Calculated properties

orthorhombic AlAgSe₂ (space group Pmn2₁) by DFT (PBEsol) → average volume per atom 24.2 Å3/atom; vs measured: AlAgSe2 (I-42d): volume = 23.83 Å³/atom (diffraction)
monoclinic ThCaRb₂Te₄ (space group P2/m) by DFT (PBEsol) → bulk modulus K 27 GPa
tetragonal ordered Ba₀.₅Ca₀.₅Sr₂InO (space group I4/mmm) by SCAN+rVV10 → computed bandgap energy 0.00 eV
trigonal In₃Pd₂Cu (space group P3̄m1) by DFT (PBEsol) → computed bandgap energy 0.00 eV
trigonal SnTi₂HfC₄ (space group P3m1) by BEEF-vdW (remark: doubtful) → harmonic average of the effective mass of holes over crystal directions 0.794 m₀
trigonal WTiS₂Te₂ (space group P3m1) by rVV10 → average volume per atom 23.1 Å3/atom
trigonal GaIn₂Sb₂As (space group P3m1) by PET-OMAD-S (machine-learned potential) (remark: metallic, and in good metals electrons carry most of the heat; the lattice part leaves out scattering by electrons, so may be too high) → minimum optical phonon frequency ω_min at the Γ point (imaginary modes negative) 29.74 cm-1, κ_l,avg (300 K) 7.568 W m-1 K-1, lattice thermal conductivity perpendicular to the c axis at 300 K 8.300 W m-1 K-1, κ_L along the c axis at 300 K 6.104 W m-1 K-1, isotopically pure lattice thermal conductivity κ_pure at 300 K, averaged over x, y and z 7.601 W m-1 K-1
VRuSi (space group I4mm) by r2SCAN meta-GGA → in-plane ρλ product 13.54 10⁻¹⁶ Ω m², bulk resistivity × MFP, c direction 7.988 10⁻¹⁶ Ω m²
MoPt (space group P21/m) by HSE06 hybrid DFT → density of states N(E) averaged over approximately E_F ± 0.2 eV 0.634 states/eV per atom
HfZrNi4Cu6 (space group Immm) by PET-OMat-S (machine-learned potential) → speed of sound (shear waves, polycrystal) 2.610 km s⁻¹, Debye temperature Θ_D from the average sound velocity 366.8 K
hexagonal Ir₃SrB₂ (space group P6/mmm) by MACE-MPA-0 (machine-learned potential) → average volume per atom 13.9 Å3/atom
monoclinic ordered Cs₀.₅Rb₀.₅Al₀.₅In₀.₅O₂ (space group P2/m) by r2SCAN meta-GGA (remark: doubtful) → harmonic average of the effective mass of holes over crystal directions 1.128 m₀
epsilon-FeSi by HSE06 hybrid DFT → computed min. direct gap 1.513 eV; vs measured: smallest direct gap = 0.07 eV (cubic FeSi (B20), single crystal, 7 K, spectroscopic ellipsometry)
orthorhombic GaMo (space group Cmcm) by HSE12 → computed bandgap energy 0.00 eV
tetragonal BeSe (space group P4/nmm) by DFT-LDA (remark: without LO-TO splitting) → maximum zone-center phonon frequency (no LO-TO splitting) 621 cm-1; vs measured: BeSe (F-43m): highest zone-centre phonon = 501 cm⁻¹ (film, Raman scattering)
MgZn3Se4 (space group P-43m) by HISS+SOC → minimum optical phonon frequency ω_min at the Γ point (imaginary modes negative) 75.90 cm-1
monoclinic Ni₁₀PtFe (space group C2/m) by PBEsol+SOC → computed bandgap energy 0.00 eV
orthorhombic NiNbB₄ (space group Cmmm) by DFT (PBEsol) → Debye temperature Θ_D from the average sound velocity 758.1 K
tetragonal AlPt₂TiLa (space group I4̄m2) by r2SCAN meta-GGA → phonon-limited basal-plane resistivity at 300 K 57.54 uOhm cm, phonon-induced electrical resistivity in the c direction at 300 K 258.3 uOhm cm, electron-phonon interaction constant lambda 0.586, electron MFP at 300 K 2.369 nm
BaSn2F6 (space group Immm) by OFR2 → CBM effective mass 0.81 m₀
orthorhombic AuMgRbSe₂ (space group Cmme) by SOGGA → formation energy per atom -0.86 eV atom⁻¹
rhombohedral CuGeAsTe (space group R3m) by HSE06 hybrid DFT → formation energy per atom -0.08 eV atom⁻¹
tetragonal ordered InAs₀.₂Sb₀.₈ (space group I4̄m2) by r2SCAN0 → computed min. direct gap 0.694 eV
rhombohedral ordered AlAs₀.₅Sb₀.₅ (space group R3m) by PET-OMAD-S (machine-learned potential) → VRH shear modulus G 31.27 GPa, Hill-averaged Young's modulus 79.23 GPa, C11 102.3 GPa, C12 33.63 GPa, C13 31.58 GPa, C33 112.2 GPa